Computed values

ordered Mg0.5Cd0.25Zn0.25Se [P4mm, #99]; RPBE+D3+U; mean atomic volume: 21.0 Å³ per atom
MgSnS2 [P4/mmm]; revPBE; mean atomic volume: 22.2 Å³ per atom
rock salt lanthanum phosphide [Fm-3m, #225]; GGA-PBEsol; mean atomic volume: 26.8 Å³ per atom [observed: volume 27.18 Å³/atom (diffraction)]
rock salt hafnium nitride; WC; mean atomic volume: 11.5 Å³ per atom [observed: volume 11.53 Å³/atom (diffraction)]
Nb5N6 [P63/mcm, #193]; PET-OMat-S (machine-learned potential); mean atomic volume: 11.4 Å³ per atom [observed: volume 11.02 Å³/atom (diffraction)]
SrZn2Ge2 [I4/mmm], +1% biaxial strain in the (001) plane; GGA-PBE; mean atomic volume: 21.3 Å³ per atom
W2Ta2C3N [Fmm2, #42]; MACE-MPA-0 (machine-learned potential); mean atomic volume: 10.7 Å³ per atom
MgCdNF [P-6m2], at 5 GPa; GGA-PBEsol; mean atomic volume: 13.9 Å³ per atom
lanthanum titanium trioxide [P-3m1, #164]; SevenNet-0 (machine-learned potential); mean atomic volume: 13.2 Å³ per atom [observed: LaTiO3 (Pm-3m): volume 12.05 Å³/atom (diffraction)]
NbZrSi2 [Pmc21, #26]; r²SCAN; mean atomic volume: 16.5 Å³ per atom
ordered Ba0.5Sr0.5Ga4 [C2/m, #12], +2% [100] uniaxial strain; GGA-PBE; mean atomic volume: 22.9 Å³ per atom
CuC2N2S2 [P-1, #2], +1% biaxial strain parallel to (010); vdW-DF-cx; mean atomic volume: 16.9 Å³ per atom [observed: unstrained CuC2N2S2 (P-1): volume 17.25 Å³/atom (300 K, diffraction)]
ruthenium monosilicide [F-43m, #216]; AM05; mean atomic volume: 18.2 Å³ per atom
LiPtInGa [F-43m]; PET-OMAD-S (machine-learned potential); mean atomic volume: 15.8 Å³ per atom
VCrKO5 [Pmn21, #31]; PBE+U; mean atomic volume: 15.4 Å³ per atom
FeCoMn2 [F-43m], -2% biaxial strain in the (111) plane; MACE-MPA-0 (machine-learned potential); mean atomic volume: 10.7 Å³ per atom
TaW2N3 [P-6m2, #187]; WC; mean atomic volume: 10.4 Å³ per atom
A15 Cr3Pt [Pm-3n], started as P42/mmc; SevenNet-l3i5 (machine-learned potential); mean atomic volume: 12.8 Å³ per atom [observed: volume 13.03 Å³/atom (diffraction)]
AlBP2 [P-3m1, #164]; LDA; mean atomic volume: 14.1 Å³ per atom
PtVHfSe6 [P3m1, #156], -1% biaxial strain parallel to (11-20); PBE+D3(BJ); mean atomic volume: 21.1 Å³ per atom
Cd3CTe [Pmmm, #47]; GGA-PBE; mean atomic volume: 23.7 Å³ per atom
ordered In0.5Ga0.25Al0.25N [Pm, #6], +3% biaxial strain parallel to (010); GGA-PBE; mean atomic volume: 14.0 Å³ per atom
Pb3STe2 [P-3m1, #164]; WC; mean atomic volume: 31.1 Å³ per atom
CrY2CaO6 [R-3, #148], -1% biaxial strain parallel to (0001); PET-OMat-S (machine-learned potential); mean atomic volume: 12.9 Å³ per atom